Computed values

According to PET-MAD-S 1.6+D3(BJ) (machine-learned potential), GeBi6Te10 (space group R-3m) (-2.4% biaxial strain in the (0001) plane) has a strain energy E_s of 7.322 meV per atom and a direction-averaged in-plane stress σ_ip (positive for tension) of -1.508 GPa. At the MACE-MPA-0 (machine-learned potential) level, strontium magnesium phosphide (SrMg₅P₄) (space group P-3m1, #164) shows a compression modulus of 61 GPa. According to HSE06, moganite (SiO₂) has a calculated lowest direct bandgap of 7.974 eV. In the lab, SiO2 (P42/mnm) shows an optical gap of 8.75 eV (single crystal, 290 K, optical absorption threshold). At the r²SCAN level, A15 Cr₃Pt (space group Pm-3n, #223) (ε_biax = +2.25% in the (111) plane, all other strains zero) shows a N(E) within ~0.2 eV of E_F of 1.505 states/eV per atom, a strain energy E_s of 22.32 meV per atom and a direction-averaged in-plane stress σ_ip (positive for tension) of 12.03 GPa. According to HSE06, C₅FeS₅ (space group C2/c, #15) has a CBM effective mass of 2.84 m₀. At the r²SCAN level, Hg₆S₂SeTe₃ (space group P3m1, #156) (remark: doubtful) shows a formation energy of -0.16 eV/atom. At the r2SCAN+D3(BJ) level, Mo₃PtS₇Te (space group Pm, #6) (uniaxial [100] strain of -2.4%) shows a strain energy E_s of 5.688 meV per atom and a uniaxial stress σ (positive in tension) of -3.804 GPa. At the HSE06 level, intermetallic Nb₅Pb (space group Cmmm, #65) shows a formation energy of -0.01 eV/atom. According to MGGAC, As₄Se₂S₃ (space group C2/c, #15) (uniaxial [100] strain of -2.4%) has a median of the energy distribution of optical transitions of 4.854 eV. According to BLYP, PbGe₂S₃ (space group P2₁/m, #11) (remark: doubtful: it includes the strain energy of another functional's geometry) has a formation energy of -0.21 eV/atom. According to PET-OMat-S (machine-learned potential), ordered Ga₀.₂Al₀.₈As₀.₈Sb₀.₂ (space group I-4m2, #119) has a cell volume per atom of 24.9 Å^3/atom. According to LDA, ZrSnS₂Te₂ (space group P-3m1, #164) has a 589 nm reflectivity of 27.73 %, an index of refraction at 589 nm of 2.833, an extinction coefficient κ (λ = 589 nm) of 0.995, an index of refraction at 193 nm of 1.768 and an extinction coefficient κ (λ = 193 nm) of 2.123. According to GAM, intermetallic AgCd₆Sn (space group P4/mmm, #123) (remark: doubtful) has a N(E) within ~0.2 eV of E_F of 0.345 states/eV per atom. According to rev-vdW-DF2, lithium palladium bromide (Li₂PdBr₆) (space group R-3, #148) has a compression modulus of 18 GPa. At the GGA-PBEsol level, ordered Hg₀.₈Zn₀.₂Se₀.₄Te₀.₆ (space group R3m, #160) (shear strain of +1.5% between the [0001] and [1-100] directions) shows a strain energy E_s of 0.294 meV per atom and a tangential stress of 0.203 GPa. At the r²SCAN level, Rb2PdPtO4 (space group Amm2) (-2.4% biaxial strain in the (100) plane) shows a cell volume per atom of 20.6 Å^3/atom. According to MS-PBEl, intermetallic CrPd₂Ag₆ (space group C2/m, #12) has a N(E) within ~0.2 eV of E_F of 0.385 states/eV per atom, an electron spin polarization in an energy window around E_F of 22.78 % and a maximum site-projected spin moment of 3.711 Bohr magnetons. At the LDA level, BaAg₂PbSSe₃ (space group Cm, #8) (at the lattice parameters of BaAg₂GeSSe₃) shows a N(E) within ~0.2 eV of E_F of 0.561 states/eV per atom. According to GGA-PBEsol, titanium tantalum silicide (TiTa₂Si₂) (space group P4/mbm, #127) has a calculated E_g of 0.00 eV. At the GFN1-xTB (tight binding) level, ordered GaP₀.₈As₀.₂ (space group R-3m, #166) shows a cell volume per atom of 18.8 Å^3/atom. At the r2SCAN+D3(BJ) level, ordered MoS₀.₅Se₁.₅ (space group P3m1, #156) shows a formation energy of -0.82 eV/atom. At the rev-vdW-DF2 level, Sn4CGe3 (space group P3m1) (+3.6% shear strain between [0001] and [1-100]) shows a calculated E_g of 0.00 eV. At the GAM level, In₇PN₄Sb₂ (space group R3m, #160) shows a N(E) within ~0.4 eV of E_F of 0.244 states/eV per atom. At the HSE06 level, FrKMnF5 (space group Pmmm) shows a calculated E_g of 4.17 eV. According to r²SCAN, Nb₃SbC (space group Cmcm, #63) has a N(E) within ~0.2 eV of E_F of 0.522 states/eV per atom. At the GGA-PBEsol level, Ta4MgC2As (space group P-6m2) shows a N(E) within ~0.2 eV of E_F of 0.372 states/eV per atom, a modulus of rigidity (Hill average) of 108.2 GPa, a VRH Young's modulus of 266.6 GPa, a single-crystal elastic constant C11 of 309.5 GPa, a single-crystal elastic constant C12 of 66.24 GPa and a single-crystal elastic constant C13 of 120.3 GPa. At the RS-DDH level, C₄H₆O₂ (space group P2₁/c, #14) shows a calculated lowest direct bandgap of 9.357 eV. At the rSCAN level, intermetallic Sc₂Rh₄ZnAl (space group P4/mmm, #123) shows a N(E) within ~0.2 eV of E_F of 0.308 states/eV per atom. According to SevenNet-l3i5 (machine-learned potential), intermetallic Ta₂FeCo₂ (space group Immm, #71) has a cell volume per atom of 13.8 Å^3/atom. According to GGA-PBEsol, La₆As₂SbBi₃ (space group C2/m, #12) (ε_biax = +2% in the (010) plane, all other strains zero) has a N(E) within ~0.4 eV of E_F of 0.240 states/eV per atom, a strain energy E_s of 10.51 meV per atom and a direction-averaged in-plane stress σ_ip (positive for tension) of 2.508 GPa. According to r²SCAN, magnesium cobalt silicide (MgCo₂Si) (space group Fm-3m, #225) has a formation energy of -0.21 eV/atom. According to HSE06+D3(BJ), Nb2Se5 (space group Pmmn) has a calculated E_g of 0.77 eV.